First-principles data

| crystal | space group | system | functional | remark | result | observed |
|---|---|---|---|---|---|---|
| orthorhombic GeO$_4$Si | Cmmm | at the lattice parameters of SnSiO$_4$ | LDA+U | without LO-TO splitting | top zone-centre optical mode 728 cm^-1 | - |
| rhombohedral Co$_2$Fe$_2$Pd | R3m | - | r2SCAN | - | crystallographic density D$_x$ 9.033 g cm⁻³; average distance from each atom to its closest neighbor 2.506 Å; unit-cell parameter a 2.641 Å; c lattice constant 30.66 Å; average Pd-site bond length (12 nearest neighbors) 2.649 Å | - |
| orthorhombic Co$_5$RhW$_2$ | Amm2 | (100) biaxial strain, ε = +1% | PBEsol | - | net spin moment 0.20 Bohr magnetons per atom | - |
| tetragonal CuOTeV | P4/nmm | (001) biaxial strain, ε = -1% | PBE | - | net spin moment 0.52 Bohr magnetons per atom | - |
| rhombohedral magnesium titanium trioxide | R-3 | at the lattice parameters of MgSnO$_3$ | PBEsol | doubtful | electron effective mass m* 3.31 m_e | - |
| NaF2 | - | sheet | PBEsol | - | average distance from each atom to its closest neighbor 2.089 Å; out-of-plane distance between the outermost atoms 0.000 Å; b-axis lattice constant 7.710 Å; average Na-site bond length (4 nearest neighbors) 2.181 Å | - |
| orthorhombic Cd$_2$Se$_3$TeZn$_2$ | Pmm2 | - | PET-MAD-S 1.6 (machine-learned potential) | - | polycrystalline shear modulus in the Voigt-Reuss-Hill approximation 20.54 GPa; modulus of elasticity (Hill average) 54.22 GPa | - |
| orthorhombic AlGaPSb | Pmm2 | - | r2SCAN | - | electron effective mass m* 0.16 m_e | - |
| tetragonal AlTh$_2$ | I4/mcm | - | LDA | - | density of states N(E) averaged over approximately E$_F$ ± 0.2 eV 1.038 states/eV per atom | - |
| orthorhombic AsBInP | Ima2 | - | PET-OMat-S (machine-learned potential) | - | bulk modulus B$_0$ 83 GPa | - |
| monoclinic Co$_2$FeMnNi$_4$ | C2/m | - | PET-OMat-S (machine-learned potential) | - | polycrystalline shear modulus in the Voigt-Reuss-Hill approximation 87.43 GPa; modulus of elasticity (Hill average) 226.3 GPa; Voigt-Reuss-Hill Poisson ratio ν$_{VRH}$ 0.294; longitudinal wave velocity of the polycrystalline aggregate 5.887 km s⁻¹; transverse elastic wave velocity in the polycrystal 3.178 km s⁻¹; θ$_D$^el 473.3 K | - |
| InGaAlN3 | P3m1 | -2.25% biaxial strain in the (0001) plane, other dimensions held | PBE | doubtful | m$_h$* (harmonic average over directions) 0.411 m_e | - |
| monoclinic AsB$_3$NP | Cm | at 10 GPa | PBEsol | - | unit-cell parameter a 15.67 Å; b-axis lattice constant 3.022 Å; c lattice constant 5.264 Å; crystallographic density D$_x$ 4.301 g cm⁻³; average distance from each atom to its closest neighbor 1.728 Å; d$_{min}$(As–first shell) 1.893 Å | - |
| hexagonal LaRu$_3$Si$_2$ | P6/mmm | (10-10) in-plane biaxial strain of +2%, no out-of-plane cell relaxation | PBEsol | - | density of states N(E) averaged over approximately E$_F$ ± 0.2 eV 0.996 states/eV per atom; total energy per atom referenced to zero strain 17.28 meV/atom; average of the two in-plane principal stresses (tension taken as positive) 7.978 GPa | - |
| Pt2Mo-type MoNi$_2$ | - | (001) biaxial strain, ε = +2% | PBE | - | volume 12.6 Å³/atom | - |
| trigonal C$_3$Ge$_3$Pb$_4$Zr$_2$ | P3m1 | - | PET-MAD-S 1.6 (machine-learned potential) | doubtful: it relaxed to a cell whose proportions differ from the given one's by over 8% | volume 23.2 Å³/atom | - |
| hexagonal gallium monophosphide | - | -2.4% strain applied along the [0001] axis | r2SCAN | - | volume 20.2 Å³/atom | unstrained GaP (F-43m): volume 20.24 Å³/atom (diffraction) |
| BiBr$_5$ISb | - | 2D sheet | LDA | - | calculated electronic band gap 2.38 eV | - |
| cubic iron monosilicide | Fm-3m | - | PBEsol | not the ground state | crystallographic density D$_x$ 5.481 g cm⁻³; average distance from each atom to its closest neighbor 2.334 Å; unit-cell parameter a 4.668 Å; minimum distance from Fe to any other atom 2.334 Å | FeSi (P213): density 6.1 g/cm³ |
| trigonal Ag$_5$Au$_4$Sn$_3$ | P3m1 | - | PBEsol | - | unit-cell parameter a 4.714 Å; c lattice constant 11.56 Å; crystallographic density D$_x$ 12.57 g cm⁻³; average distance from each atom to its closest neighbor 2.853 Å | - |
| MnTe2O6 | P21/c | - | PBE+U | - | largest single-site spin moment (m$_{max}$) 3.100 μB | - |
| Co3PtGeSi3 | R3 | - | WC | - | density of states N(E) averaged over approximately E$_F$ ± 0.2 eV 0.459 states/eV per atom | - |
| rhombohedral AlAs$_6$Ga$_7$P$_2$ | R3 | (0001) biaxial strain, ε = -1.2% | PBEsol | - | total energy per atom referenced to zero strain 3.003 meV/atom; average of the two in-plane principal stresses (tension taken as positive) -1.926 GPa | - |
| CoZnO2 | P3m1 | -2% biaxial strain in the (0001) plane | PBEsol | not the ground state | net spin moment 0.71 Bohr magnetons per atom | - |